Calculated properties

formula & space group & system & measured & functional & remark & result \\
\hline
rhombohedral Cs$_{3}$InCl$_{6}$ & #148 & - & - & PET-OMAD-S (machine-learned potential) & - & C$_{11}$ 23.95 GPa; C$_{12}$ 14.82 GPa; C$_{13}$ 9.01 GPa; C$_{33}$ 14.53 GPa; C$_{44}$ 3.09 GPa; highest Γ-point phonon frequency of the simulation cell 264.8 cm⁻¹ \\
monoclinic SrPb$_{5}$Te$_{6}$ & #12 & (010) in-plane biaxial strain of +3% & - & DD-RSH-CAM & - & computed E$_{g}$ 1.40 eV \\
tetragonal ReFe$_{2}$Ni & #123 & P = 2.5 GPa & - & DFT (PBEsol) & doubtful: it relaxed to a cell whose proportions differ from the given one's by over 8% & DOS near E$_{F}$ (about ±0.2 eV) 0.996 states/eV per atom; Fermi-surface average of v$_{F}$ 2.643 10⁵ m/s; spin polarisation in the vicinity of the Fermi level 15.53 %; max. atomic spin moment m$_{s}$ 0.612 Bohr magnetons \\
Ag2CuAl3 & Cmmm & - & - & r2SCAN meta-GGA & doubtful & softest optical mode frequency at q = 0 (negative if unstable) 76.55 cm⁻¹ \\
hexagonal Ni$_{2}$Co$_{3}$Pd & #187 & (11-20) in-plane biaxial strain of -0.5% & - & vdW-DF-C09 & - & DOS near E$_{F}$ (about ±0.2 eV) 1.075 states/eV per atom; spin polarisation in the vicinity of the Fermi level -70.15 %; max. atomic spin moment m$_{s}$ 1.749 Bohr magnetons \\
cubic NaAg$_{3}$HfS$_{4}$ & #215 & +3.38% shear deformation between [001] and [110] & - & r2SCAN meta-GGA & - & elastic strain energy 0.800 meV/atom; shearing stress 0.301 GPa \\
L10 VPt & - & - & - & r2SCAN+SOC & - & (ρλ)_ab 8.034 10⁻¹⁶ Ω m²; ρλ along the c-axis 10.67 10⁻¹⁶ Ω m² \\
trigonal Cd$_{5}$HgSTe$_{5}$ & #156 & - & - & DFT (PBEsol) & - & K$_{0}$ 43 GPa \\
tetragonal ordered Ge$_{0.2}$Si$_{0.8}$C & #119 & - & - & HSE06 hybrid DFT & - & computed E$_{g}$ 2.25 eV \\
trigonal GaB$_{3}$As$_{3}$Bi & #156 & - & - & B3LYP & - & mean atomic volume 18.2 Å^3/atom \\
elpasolite Cs$_{2}$AgBiBr$_{6}$ & - & P = 2 GPa & Cs2AgBiBr6 (Fm-3m) at ambient pressure: C44 = 10.1 GPa (single crystal, 293 K, Brillouin light scattering) & DFT (PBEsol) & - & C$_{44}$ 7.95 GPa; ν$_{H}$ 0.352; longitudinal sound speed in the polycrystalline material 3.164 km/s; polycrystalline transverse sound velocity 1.514 km/s; Debye temperature derived from elastic moduli 158.2 K \\
orthorhombic ordered Sn$_{0.5}$Ge$_{0.5}$MoO$_{4}$ & #44 & - & - & r2SCAN meta-GGA & not the ground state & net magnetic moment μ 0.33 μB/atom \\